MoP (space group P-6m2) was studied in SevenNet-l3i5 (machine-learned potential) (remark: without LO-TO splitting), where its highest optical phonon frequency at Γ equals 370 cm^-1. In experiments on it, the highest zone-centre phonon is 409 cm⁻¹ (single crystal, Raman at room temperature).